hcp Ti by LDA → density of states within about 0.2 eV of the Fermi level 1.045 states/eV per atom, mean Fermi velocity 2.625 10⁵ m/s
WC-type MoP by AM05 → density of states within about 0.2 eV of the Fermi level 0.379 states/eV per atom, mean Fermi velocity 6.374 10⁵ m/s, Drude plasma energy (mean over directions) 5.598 eV, Drude plasma energy (in the basal plane) 5.291 eV, Drude plasma energy (along c) 6.166 eV, resistivity times mean free path, ρλ (mean over directions) 11.00 10⁻¹⁶ Ω m²
D022 Pd₃Nb by PBE+rVV10L → density of states within about 0.2 eV of the Fermi level 0.483 states/eV per atom, mean Fermi velocity 4.468 10⁵ m/s
cubic TaNb (space group Pm3̄m), using the NbW cell parameters by LDA → density of states within about 0.2 eV of the Fermi level 1.320 states/eV per atom, mean Fermi velocity 5.890 10⁵ m/s, Drude plasma energy (mean over directions) 10.06 eV, resistivity times mean free path, ρλ (mean over directions) 3.674 10⁻¹⁶ Ω m²
CoAgAl3 (space group P3m1) by r²SCAN → density of states within about 0.2 eV of the Fermi level 0.246 states/eV per atom, shear modulus (Hill average) 77.03 GPa, Young's modulus (Hill average) 191.9 GPa, elastic constant C11 224.4 GPa, elastic constant C12 80.66 GPa, elastic constant C13 67.62 GPa
orthorhombic SrSi (space group Cmcm) by LDA → density of states within about 0.2 eV of the Fermi level 0.397 states/eV per atom
orthorhombic Al₂Sr₃Si₂ (space group Immm) by r²SCAN → density of states within about 0.2 eV of the Fermi level 0.265 states/eV per atom
tetragonal W₂Mo (space group I4/mmm), using the NbW₂ cell parameters by LDA+SOC → density of states within about 0.2 eV of the Fermi level 0.515 states/eV per atom, mean Fermi velocity 6.837 10⁵ m/s
trigonal VNbB (space group P3m1) by r²SCAN → density of states within about 0.2 eV of the Fermi level 0.693 states/eV per atom, mean Fermi velocity 3.539 10⁵ m/s, Drude plasma energy (mean over directions) 4.489 eV, Drude plasma energy (in the basal plane) 4.897 eV, Drude plasma energy (along c) 3.533 eV, resistivity times mean free path, ρλ (mean over directions) 9.549 10⁻¹⁶ Ω m²
hexagonal WN (space group P6₃/mmc), using the NbN cell parameters by GGA-PBEsol → density of states within about 0.2 eV of the Fermi level 0.684 states/eV per atom, mean Fermi velocity 4.486 10⁵ m/s
cubic V₂W (space group Fd3̄m) by optB88-vdW → density of states within about 0.2 eV of the Fermi level 0.564 states/eV per atom
TiRh3 (space group Pm-3m) by GGA-PBE → density of states within about 0.2 eV of the Fermi level 0.918 states/eV per atom, mean Fermi velocity 4.031 10⁵ m/s
rhombohedral Y₂Si (space group R3̄m) by PW91 → density of states within about 0.2 eV of the Fermi level 1.141 states/eV per atom, mean Fermi velocity 2.409 10⁵ m/s
InTe (space group Fm-3m), at 8 GPa by GGA-PBE → density of states within about 0.2 eV of the Fermi level 0.393 states/eV per atom, mean Fermi velocity 11.50 10⁵ m/s
trigonal Al₃NiCu (space group P3m1) by GGA-PBEsol → density of states within about 0.2 eV of the Fermi level 0.198 states/eV per atom, shear modulus (Hill average) 87.68 GPa, Young's modulus (Hill average) 214.8 GPa, elastic constant C11 238.2 GPa, elastic constant C12 81.60 GPa, elastic constant C13 59.50 GPa
hexagonal TiB₂ (space group P6/mmm), using the MgB₂ cell parameters by GGA-PBE → density of states within about 0.2 eV of the Fermi level 0.141 states/eV per atom, Drude plasma energy (mean over directions) 3.462 eV, Drude plasma energy (in the basal plane) 3.477 eV, Drude plasma energy (along c) 3.430 eV, resistivity times mean free path, ρλ (mean over directions) 24.12 10⁻¹⁶ Ω m², resistivity times mean free path, ρλ (in the basal plane) 23.54 10⁻¹⁶ Ω m²
Rh, under 15 GPa by WC → density of states within about 0.2 eV of the Fermi level 1.171 states/eV per atom, mean Fermi velocity 6.606 10⁵ m/s
cubic Mo₂WTa (space group Fm3̄m) by r²SCAN → density of states within about 0.2 eV of the Fermi level 0.436 states/eV per atom, mean Fermi velocity 7.520 10⁵ m/s, shear modulus (Hill average) 119.9 GPa, Young's modulus (Hill average) 313.2 GPa, elastic constant C11 480.1 GPa, elastic constant C12 164.2 GPa
trigonal AlCuAg₂ (space group P3m1) by PW91 → density of states within about 0.2 eV of the Fermi level 0.280 states/eV per atom, mean Fermi velocity 8.692 10⁵ m/s
rock-salt ZrC (space group Fm-3m), at 4 GPa by GGA-PBEsol → density of states within about 0.2 eV of the Fermi level 0.152 states/eV per atom, mean Fermi velocity 5.597 10⁵ m/s, shear modulus (Hill average) 177.3 GPa, Young's modulus (Hill average) 431.1 GPa, elastic constant C11 534.1 GPa, elastic constant C12 111.7 GPa; vs lab value: ZrC (Fm-3m) at ambient pressure: shear modulus = 162 GPa; ZrC (cubic, Fm-3m) at ambient pressure: Young's modulus = 407 GPa (293 K, polycrystal average from single-crystal data); ZrC (rock salt, Fm-3m) at ambient pressure: C11 = 472 GPa (single crystal), C12 = 98.7 GPa (single crystal)
alpha-Sc by LDA → density of states within about 0.2 eV of the Fermi level 1.923 states/eV per atom, mean Fermi velocity 2.490 10⁵ m/s, Drude plasma energy (mean over directions) 3.976 eV, Drude plasma energy (in the basal plane) 3.254 eV, Drude plasma energy (along c) 5.122 eV, resistivity times mean free path, ρλ (mean over directions) 8.613 10⁻¹⁶ Ω m²
monoclinic AlCu₂Ti (space group P2/m), using the NiCu₂Al cell parameters by GGA-PBE → density of states within about 0.2 eV of the Fermi level 0.741 states/eV per atom
cubic AlIrAgTi (space group F4̄3m) by GGA-PBEsol → density of states within about 0.2 eV of the Fermi level 0.854 states/eV per atom, mean Fermi velocity 2.751 10⁵ m/s, shear modulus (Hill average) 43.30 GPa, Young's modulus (Hill average) 120.5 GPa, elastic constant C11 206.8 GPa, elastic constant C12 175.0 GPa
CuRu3Al2 (space group P-3m1) by PW91 → density of states within about 0.2 eV of the Fermi level 1.130 states/eV per atom